Simulation summary

| formula | symmetry | method | volume [A^3/atom] | measured |
|---|---|---|---|---|
| M-YTaO4 | C2/c | SevenNet-0+D3(BJ) (machine-learned potential) | 12.4 | YTaO4 (P2/c): volume = 12.25 Å³/atom (diffraction) |